Compound & Symmetry & Case & Method & Remark & Result & lab value \\
\hline
Heusler Rh$_{2}$MnSi & - & (211) surface plane & r2SCAN & - & surface energy per unit area 1.96 J m⁻² & - \\
hexagonal HgWSe$_{2}$ & P6$_{3}$/mmc, #194 & - & r²SCAN+rVV10 & - & shear modulus G 21 GPa; Young's modulus 54 GPa & - \\
Tm8Ni3Pt21 & Fm-3m & interstitial B & r2SCAN & 4f moments left out & binding energy E$_{b}$ of one inserted B atom 2.70 eV; partial atomic volume of a single added B atom 1.7 Å³; change in total magnetization of the cell upon insertion of one B atom -4.49 Bohr magnetons & - \\
tetragonal Co$_{3}$NiSi$_{8}$ & I4/mmm, #139 & - & r2SCAN & - & shear modulus G 85 GPa; Young's modulus 223 GPa & - \\
tetragonal LiCuCdGeS$_{4}$ & I-4, #82 & - & r2SCAN & - & net spin moment 0.00 Bohr magnetons per atom & - \\
orthorhombic Cs$_{4}$Zn$_{3}$As$_{2}$S$_{2}$ & Pccm, #49 & - & HSE06+D3 & - & calculated VBM–CBM gap 0.20 eV & - \\
rhombohedral Ge$_{2}$(SO$_{3}$)(SeO$_{3}$)$_{3}$ & R-3, #148 & - & r²SCAN+rVV10 & - & calculated VBM–CBM gap 3.58 eV & - \\
triclinic Cu$_{4}$O$_{4}$N & P-1, #2 & (01-3) surface plane & r²SCAN+U+rVV10 & may be polar & surface energy per unit area 0.83 J m⁻² & - \\
tetragonal Ru$_{8}$Al$_{3}$Ge$_{4}$Si$_{3}$ & P4mm, #99 & - & r2SCAN & - & net spin moment 0.00 Bohr magnetons per atom & - \\
hexagonal Pr$_{4}$Th$_{6}$H$_{6}$Se$_{15}$ & P6$_{3}$/m, #176 & - & HSE06 & 4f levels left out & calculated VBM–CBM gap 1.64 eV & - \\
tetragonal yttrium niobate (YNbO$_{4}$) & I4$_{1}$/amd, #141 & - & r2SCAN & - & energy gain on self-trapping of an excess electron 0.58 eV; electron polaron level below the CBM 1.80 eV; E$_{CBM}$ − E$_{level}$ for an electron self-trapped on niobium 1.80 eV & - \\
Cs3GdLu2O6 & P63/mcm & - & r2SCAN & - & bulk modulus B$_{0}$ 89 GPa & - \\
triclinic Sr$_{7}$Ru$_{12}$O$_{36}$(O$_{2}$)$_{2}$ & P-1, #2 & - & r2SCAN & - & formation energy -1.62 eV atom⁻¹ & - \\
orthorhombic molybdenum(VI) oxide (MoO$_{3}$) & Fdd2, #43 & - & r2SCAN & - & cell volume per atom 15.1 Å³ per atom & MoO3 (Pnma): volume 12.68 Å³/atom (diffraction) \\
rhombohedral CsPaP$_{2}$ & R-3m, #166 & (0001) surface plane & r²SCAN+rVV10 & - & surface energy per unit area 0.53 J m⁻² & - \\
NaSr5Zn6O12 & Pmn21 & (001) surface & r2SCAN & - & surface energy per unit area 1.03 J m⁻² & - \\
orthorhombic TlPo$_{2}$ & Pnnm, #58 & - & r²SCAN+rVV10 & - & formation energy -0.01 eV atom⁻¹ & - \\
tetragonal ordered Mg$_{0.5}$Zn$_{0.5}$O & I4$_{1}$/amd, #141 & - & HSE06 & - & calculated VBM–CBM gap 3.81 eV & Mg0.5Zn0.5O (alloy): band gap 4.5 eV (film) \\
Hf15TaGe16 & Cm & - & r2SCAN & - & net spin moment 0.00 Bohr magnetons per atom & - \\
TaPd12 & Im-3 & - & r2SCAN & - & net spin moment 0.00 Bohr magnetons per atom & - \\
CaCuO2 & P4/mmm & (101) surface & r2SCAN & - & surface energy per unit area 1.19 J m⁻² & - \\
tetragonal Li$_{2}$Ga$_{2}$SiTe$_{2}$S$_{4}$ & I-42d, #122 & - & r2SCAN & - & net spin moment 0.00 Bohr magnetons per atom & - \\
hexagonal ZnMoN$_{2}$ & P6$_{3}$/mmc, #194 & - & r2SCAN & - & bulk modulus B$_{0}$ 276 GPa & - \\
monoclinic BaSrBiInO$_{6}$ & Pc, #7 & - & r2SCAN & - & formation energy -2.14 eV atom⁻¹ & - \\